{"compound": "magnesium zirconium chloride (MgZrCl6)", "space_group": "Fm-3m", "method": "DFT (r2SCAN)", "magnetic moment [μB per atom]": 0.00}
{"compound": "thorium telluride (ThTe)", "space_group": "P-6m2", "method": "DFT (PBEsol)", "electron-phonon-coupling-weighted log-average phonon energy [meV]": 8.4, "λ × mean-squared phonon energy [meV²]": 26}
{"compound": "barium copper arsenide (BaCuAs)", "space_group": "P63/mmc", "method": "r2SCAN+rVV10", "crystal density [g/cm³]": 6.18, "energy above the lowest-energy combination of other phases [meV/atom]": -43, "cohesive energy per atom [eV atom⁻¹]": 4.05}
{"compound": "Sr-In compound SrIn4", "space_group": "I4/m", "system": "wavelength: 633, thickness: 10", "method": "DFT (PBEsol)", "C*ab": 2, "fraction of incident solar radiation absorbed by a flat surface [%]": 23, "VLT of a 10 nm film [%]": 15, "energy width of the hyperbolic regime [eV]": 0.00}
{"compound": "ZnNi(CN)4", "space_group": "I-4m2", "method": "DFT (PBE)", "formation energy per atom [eV atom⁻¹]": 0.22}
{"compound": "zinc-blende GaSb", "space_group": "F-43m", "method": "DFT (r2SCAN)", "crystal density [g/cm³]": 5.52, "energy above the lowest-energy combination of other phases [meV/atom]": -235, "cohesive energy per atom [eV atom⁻¹]": 2.93, "measured": "density 5.62 g/cm³ (298 K), cohesive energy 139 kcal/mol, or 3.01 eV per atom (four-coordinate structure)"}
{"compound": "marcasite FeS2", "method": "r2SCAN, of the electrons alone", "refractive index": 3.909, "refractive index anisotropy (Δn)": 0.357, "measured": "FeS2 (pyrite type, Pa-3): refractive index 2.5 (at 496 nm)"}
{"compound": "rock-salt ThN", "space_group": "Fm-3m", "method": "DFT (r2SCAN)", "formation energy per atom [eV atom⁻¹]": -1.73, "measured": "formation enthalpy -379 kJ/mol, or -1.964 eV/atom (298.15 K, derived from the decomposition pressure of Th3N4)"}
{"compound": "Si2O(PO4)2", "space_group": "I4/m", "method": "hybrid DFT (HSE06)", "calculated band gap Eg [eV]": 7.49}
{"compound": "barium titanium niobium oxide (Ba2TiNbO6)", "space_group": "Fm-3m", "method": "DFT (r2SCAN)", "crystal density [g/cm³]": 6.40, "energy above the lowest-energy combination of other phases [meV/atom]": -3, "cohesive energy per atom [eV atom⁻¹]": 6.50, "N(EF) [per eV per atom]": 0.23}
{"compound": "Ti-Nb-Ga compound TiNb8Ga", "space_group": "R3m", "method": "r2SCAN with the coupling to phonons", "r2SCAN Sommerfeld coefficient [mJ/(mol K²)]": 56.56}
{"compound": "sodium actinium oxide (NaAcO2)", "space_group": "I41/amd", "method": "DFT (r2SCAN)", "crystal density [g/cm³]": 6.41, "energy above the lowest-energy combination of other phases [meV/atom]": -39, "cohesive energy per atom [eV atom⁻¹]": 5.37}
{"compound": "Li-Lu-Tl compound LiLuTl2", "space_group": "F-43m", "method": "DFT (r2SCAN)", "V/N [Å³ per atom]": 24.4}
{"compound": "calcium antimonide (Ca2Sb)", "space_group": "I4/mmm", "method": "r2SCAN+rVV10", "magnetic moment [μB per atom]": 0.00}
{"compound": "yttrium nickel antimonide (YNiSb2)", "space_group": "P4/nmm", "method": "DFT (r2SCAN)", "crystal density [g/cm³]": 7.22, "energy above the lowest-energy combination of other phases [meV/atom]": 74, "cohesive energy per atom [eV atom⁻¹]": 4.21, "N(EF) [per eV per atom]": 0.55}
{"compound": "BaOI", "space_group": "R-3m", "method": "DFT (r2SCAN)", "formation energy per atom [eV atom⁻¹]": -2.13}
{"compound": "spinel ZnAl2S4", "method": "DFT (r2SCAN)", "magnetic moment [μB per atom]": 0.00}
{"compound": "lithium magnesium titanium nitride (Li6MgTiN4)", "space_group": "P-43m", "method": "hybrid DFT (HSE06)", "calculated band gap Eg [eV]": 4.02}
{"compound": "Y3AsS2", "space_group": "R-3m", "method": "DFT (r2SCAN)", "energy width of the hyperbolic regime [eV]": 0.00, "C*ab": 17, "lightness index L*": 51, "a*": 16, "CIELAB yellow-blue coordinate b*": -7, "plasma energy (minimum over polarisation directions) [eV]": 3.64}
{"compound": "NbOBr2", "space_group": "C2", "method": "r2SCAN+rVV10", "crystal density [g/cm³]": 4.88, "energy above the lowest-energy combination of other phases [meV/atom]": -40, "cohesive energy per atom [eV atom⁻¹]": 4.92}
{"compound": "RbHg2AsBr2", "space_group": "P-4m2", "method": "a fit to the RPA's screening (on r2SCAN's bands)", "range-separation parameter [Å⁻¹]": 1.10}
{"compound": "BiHg3S4Cl", "space_group": "P63mc", "method": "DFT (r2SCAN)", "formation energy per atom [eV atom⁻¹]": -0.36}
{"compound": "barium niobium oxide (Ba5Nb4O15)", "space_group": "P-3m1", "method": "r2SCAN+rVV10", "crystal density [g/cm³]": 6.32, "energy above the lowest-energy combination of other phases [meV/atom]": -58, "cohesive energy per atom [eV atom⁻¹]": 6.65}
{"compound": "Cs3H(SH)2", "space_group": "C2/m", "method": "r2SCAN+rVV10", "V/N [Å³ per atom]": 26.5}